Computed values

| crystal | symmetry | case | functional | remark | result | measured |
|---|---|---|---|---|---|---|
| In$_{3}$AlN$_{3}$As | #6 | - | DFT (LDA) | doubtful: it includes the strain energy of another functional's geometry | formation energy -0.3 eV per atom | - |
| TaVIr$_{2}$ | #119 | - | DFT-PBEsol | - | bulk modulus 298 GPa | - |
| SrGaB$_{2}$S$_{3}$O$_{3}$ | #1 | - | DFT-HSE06 | - | calculated band gap 0.0 eV | - |
| L12 Pt$_{3}$Cu | - | - | DFT-r2SCAN | - | density of states within about 0.2 eV of the Fermi level 0.839 states/eV per atom; Drude plasma energy (mean over directions) 6.621 eV; resistivity times mean free path, ρλ (mean over directions) 6.857 10⁻¹⁶ Ω m²; energy relative to the Cmmm structure 5.55 meV/atom | - |
| Pd$_{2}$AuCu | #123 | - | MACE-MPA-0 (machine-learned potential) | - | bulk modulus 143 GPa | - |
| Co$_{4}$Al$_{3}$Ge | #123 | -1% biaxial strain parallel to (001) | DFT-PBEsol | - | density of states within about 0.2 eV of the Fermi level 0.494 states/eV per atom; spin polarisation near the Fermi level 24.90 %; largest spin moment on one atom 0.537 μB; energy relative to the unstrained cell 1.719 meV/atom; mean in-plane stress, positive in tension -2.708 GPa | - |
| wurtzite-derived Zn$_{3}$MoN$_{4}$ | - | -3% biaxial strain parallel to (001) | vdW-DF3-opt2 | - | calculated smallest direct gap 2.388 eV | - |
| Ca$_{3}$SnTe$_{4}$ | #121 | - | DFT-PBEsol | - | elastic constant C33 29.09 GPa; elastic constant C44 1.03 GPa; Poisson's ratio (Hill average) 0.474; longitudinal speed of sound in a polycrystal 2.813 km/s; transverse speed of sound in a polycrystal 0.625 km/s; elastic Debye temperature 60.61 K | - |
| ZrVAl$_{2}$ | #139 | - | DFT-PBEsol | - | density of states within about 0.2 eV of the Fermi level 0.608 states/eV per atom; mean Fermi velocity 3.827 10⁵ m/s; shear modulus (Hill average) 60.60 GPa; Young's modulus (Hill average) 156.8 GPa; elastic constant C11 167.7 GPa; elastic constant C12 124.6 GPa | - |
| AlBP$_{2}$ | #160 | +2% [0001] uniaxial strain, lateral dimensions fixed | DFT-HSE06 | - | calculated band gap 1.2 eV | - |
| aluminium antimonide | #194 | -2% biaxial strain parallel to (0001) | DFT-PBEsol | - | volume 23 Å³ per atom | unstrained AlSb (F-43m): volume = 28.86 Å³/atom (diffraction) |
| Sn$_{3}$S$_{2}$Se$_{4}$ | #8 | +0.5% biaxial strain parallel to (001) | r2SCAN+D3(BJ) | - | lowest optical phonon at the zone centre (negative if imaginary) 53.83 cm⁻¹ | - |